DFT results

r2SCAN run on LiNdS2 in R-3m (remark: 4f levels left out) finished: theoretical direct band gap = 2.95 eV
HSE06 run on Tl2Cd3Se4 in Ibam finished: theoretical direct band gap = 1.97 eV
HSE06 run on SrIBr in P21/c finished: theoretical direct band gap = 4.94 eV; vs experiment: SrIBr (Pnma): optical gap = 5.7 eV (78 K)
r2SCANh run on Ca3AsN in Pnma finished: theoretical direct band gap = 1.79 eV, calculated density = 3.26 g cm⁻³, energy above the lowest-energy combination of other phases = -136 meV per atom
HSE06+D3 run on BiSF in R3m finished: theoretical direct band gap = 3.37 eV, theoretical E_gap with SO coupling = 1.49 eV, calculated density = 6.92 g cm⁻³, energy above the lowest-energy combination of other phases = 84 meV per atom
r2SCAN run on ZnWO₄ in F-43m finished: theoretical direct band gap = 5.64 eV
HSE06 run on RbKTe in P6₃/mmc finished: theoretical direct band gap = 2.34 eV, theoretical E_gap with SO coupling = 2.21 eV
r2SCAN run on Pr₅Si₃O₉N₃ in P6₃/m (remark: 4f levels left out) finished: theoretical direct band gap = 2.58 eV